Simulation summary

K3As4OBr2Cl4F7 in P1, gap: HSE06, wavelength: 589, thickness: 500 | r2SCAN with independent particles and HSE06's gap | spread of the absorption onset energy E_onset between polarisations: 0.22 eV | abs. coeff. (589 nm): 0.00 per μm | theoretical maximum solar cell efficiency for a film 500 nm thick: 0.0 % | electronic contribution to the relative permittivity at the independent-particle level: 2.69 | V_d: 23.8
BaSr7Ac8Ga8Ti8O48 in F-43m, gap: own, wavelength: 266, thickness: 500 | r2SCAN with independent particles and PBE0's gap | spread of the absorption onset energy E_onset between polarisations: 0.00 eV | abs. coeff. (266 nm): 0.00 per μm | theoretical maximum solar cell efficiency for a film 500 nm thick: 0.0 % | electronic contribution to the relative permittivity at the independent-particle level: 4.15 | V_d: 43.5
Ba6PdTi2O11 in Immm, gap: HSE06, wavelength: 589, thickness: 500 | r2SCAN with independent particles and HSE06's gap | spread of the absorption onset energy E_onset between polarisations: 0.65 eV | abs. coeff. (589 nm): 0.00 per μm | theoretical maximum solar cell efficiency for a film 500 nm thick: 1.9 % | electronic contribution to the relative permittivity at the independent-particle level: 4.51
GaN3 in I4/mcm | r2SCAN with independent particles and HSE06's gap | spread of the absorption onset energy E_onset between polarisations: 0.53 eV | electronic contribution to the relative permittivity at the independent-particle level: 5.85 | theoretical maximum solar cell efficiency for a film 500 nm thick: 12.5 % | abs. coeff. (589 nm): 2.44 per μm
MgP8Te in P21/m | r2SCAN+rVV10 with independent particles and HSE06's gap | spread of the absorption onset energy E_onset between polarisations: 1.41 eV | electronic contribution to the relative permittivity at the independent-particle level: 9.20 | theoretical maximum solar cell efficiency for a film 500 nm thick: 26.7 % | abs. coeff. (589 nm): 4.86 per μm
NaGaSb4 in F222 | r2SCAN+rVV10 with independent particles and G0W0's gap | spread of the absorption onset energy E_onset between polarisations: 0.22 eV | electronic contribution to the relative permittivity at the independent-particle level: 14.69 | theoretical maximum solar cell efficiency for a film 30 nm thick: 14.6 % | abs. coeff. (589 nm): 44.10 per μm
AlSb, gap: HSE06, wavelength: 775, thickness: 500 | r2SCAN with independent particles and HSE06's gap | spread of the absorption onset energy E_onset between polarisations: 0.00 eV | abs. coeff. (775 nm): 0.00 per μm | theoretical maximum solar cell efficiency for a film 500 nm thick: 5.1 % | electronic contribution to the relative permittivity at the independent-particle level: 9.76; vs observed: electronic permittivity 10.24 (zincblende, from refractive index)
Cu2GeSiHI3 in P3m1 | r2SCAN with independent particles and HSE06's gap | spread of the absorption onset energy E_onset between polarisations: 1.33 eV | electronic contribution to the relative permittivity at the independent-particle level: 6.40 | theoretical maximum solar cell efficiency for a film 500 nm thick: 28.0 % | abs. coeff. (589 nm): 1.83 per μm
MgSiTe5 in I-4 | r2SCAN+rVV10 with independent particles and HSE06's gap | spread of the absorption onset energy E_onset between polarisations: 0.23 eV | electronic contribution to the relative permittivity at the independent-particle level: 12.15 | theoretical maximum solar cell efficiency for a film 500 nm thick: 25.2 % | abs. coeff. (589 nm): 15.68 per μm
Zn2TiGeN4 in Pc, gap: HSE06, wavelength: 589, thickness: 500 | r2SCAN with independent particles and HSE06's gap | spread of the absorption onset energy E_onset between polarisations: 0.11 eV | abs. coeff. (589 nm): 0.00 per μm | theoretical maximum solar cell efficiency for a film 500 nm thick: 0.0 % | electronic contribution to the relative permittivity at the independent-particle level: 5.79 | V_d: 21.3
trirutile V2WO6 | r2SCAN+U with independent particles and r2SCAN+U's gap | spread of the absorption onset energy E_onset between polarisations: 0.38 eV | electronic contribution to the relative permittivity at the independent-particle level: 7.78 | abs. coeff. (589 nm): 15.25 per μm | theoretical maximum solar cell efficiency for a film 30 nm thick: 12.0 %
Na3Cu3SeS2 in Cmcm | r2SCAN+rVV10 with independent particles and HSE06's gap | spread of the absorption onset energy E_onset between polarisations: 2.60 eV | electronic contribution to the relative permittivity at the independent-particle level: 6.03 | theoretical maximum solar cell efficiency for a film 500 nm thick: 31.7 % | abs. coeff. (589 nm): 5.53 per μm
Zn3SnGeTe5 in R3m | r2SCAN with independent particles and HSE06's gap | spread of the absorption onset energy E_onset between polarisations: 0.07 eV | electronic contribution to the relative permittivity at the independent-particle level: 13.76 | theoretical maximum solar cell efficiency for a film 30 nm thick: 15.5 % | abs. coeff. (589 nm): 24.38 per μm
NdAsSe in Imm2, gap: HSE06, wavelength: 589, thickness: 500 | r2SCAN+rVV10 with independent particles and HSE06's gap | spread of the absorption onset energy E_onset between polarisations: 0.46 eV | abs. coeff. (589 nm): 30.40 per μm | theoretical maximum solar cell efficiency for a film 500 nm thick: 10.3 % | electronic contribution to the relative permittivity at the independent-particle level: 23.77
Fe3O4 in P41 | r2SCAN+U with independent particles and r2SCAN+U's gap | spread of the absorption onset energy E_onset between polarisations: 0.04 eV | electronic contribution to the relative permittivity at the independent-particle level: 6.21 | abs. coeff. (589 nm): 0.09 per μm | theoretical maximum solar cell efficiency for a film 30 nm thick: 7.4 %
Lu2ZrO5 in Cmc21, gap: HSE06, wavelength: 589, thickness: 500 | r2SCAN with independent particles and HSE06's gap | spread of the absorption onset energy E_onset between polarisations: 0.40 eV | abs. coeff. (589 nm): 0.00 per μm | theoretical maximum solar cell efficiency for a film 500 nm thick: 0.0 % | electronic contribution to the relative permittivity at the independent-particle level: 3.55 | V_d: 48.1
BiNbO4 in C2/c, gap: HSE06, wavelength: 450, thickness: 500 | r2SCAN with independent particles and HSE06's gap | spread of the absorption onset energy E_onset between polarisations: 0.36 eV | abs. coeff. (450 nm): 0.00 per μm | theoretical maximum solar cell efficiency for a film 500 nm thick: 0.2 % | electronic contribution to the relative permittivity at the independent-particle level: 5.79 | V_d: 18.5
Rb2Te2 in P63/mmc | r2SCAN+rVV10 with independent particles and HSE06's gap | spread of the absorption onset energy E_onset between polarisations: 0.38 eV | electronic contribution to the relative permittivity at the independent-particle level: 4.47 | theoretical maximum solar cell efficiency for a film 500 nm thick: 28.0 % | abs. coeff. (589 nm): 3.02 per μm
AlSbO4 in Cmm2, gap: G0W0, wavelength: 589, thickness: 500 | r2SCAN with independent particles and G0W0's gap | spread of the absorption onset energy E_onset between polarisations: 0.03 eV | abs. coeff. (589 nm): 0.00 per μm | theoretical maximum solar cell efficiency for a film 500 nm thick: 0.8 % | electronic contribution to the relative permittivity at the independent-particle level: 3.32
KCu2ScB2S6 in P-3, gap: HSE06, wavelength: 589, thickness: 500 | r2SCAN with independent particles and HSE06's gap | spread of the absorption onset energy E_onset between polarisations: 0.10 eV | abs. coeff. (589 nm): 0.00 per μm | theoretical maximum solar cell efficiency for a film 500 nm thick: 5.8 % | electronic contribution to the relative permittivity at the independent-particle level: 5.08 | V_d: 7.4
CuO in P21/c | r2SCAN+U with independent particles and r2SCAN+U's gap | spread of the absorption onset energy E_onset between polarisations: 0.14 eV | electronic contribution to the relative permittivity at the independent-particle level: 7.76 | abs. coeff. (589 nm): 15.42 per μm | theoretical maximum solar cell efficiency for a film 30 nm thick: 15.3 %; vs observed: CuO (C2/c): electronic permittivity 6.45 (polycrystal, ellipsometry)
CuSbTeSe in Cmc21 | r2SCAN with independent particles and HSE06's gap | spread of the absorption onset energy E_onset between polarisations: 0.05 eV | electronic contribution to the relative permittivity at the independent-particle level: 12.59 | theoretical maximum solar cell efficiency for a film 30 nm thick: 10.1 % | abs. coeff. (589 nm): 27.74 per μm
GeSi2O6 in C2, gap: G0W0, wavelength: 589, thickness: 500 | r2SCAN with independent particles and G0W0's gap | spread of the absorption onset energy E_onset between polarisations: 0.53 eV | abs. coeff. (589 nm): 0.00 per μm | theoretical maximum solar cell efficiency for a film 500 nm thick: 0.0 % | electronic contribution to the relative permittivity at the independent-particle level: 2.32 | V_d: 100.9
Tl3MoF6 in P21/c, gap: HSE06, wavelength: 215, thickness: 500 | r2SCAN+U with independent particles and HSE06's gap | spread of the absorption onset energy E_onset between polarisations: 0.04 eV | abs. coeff. (215 nm): 58.35 per μm | theoretical maximum solar cell efficiency for a film 500 nm thick: 4.1 % | electronic contribution to the relative permittivity at the independent-particle level: 3.50 | V_d: 17.8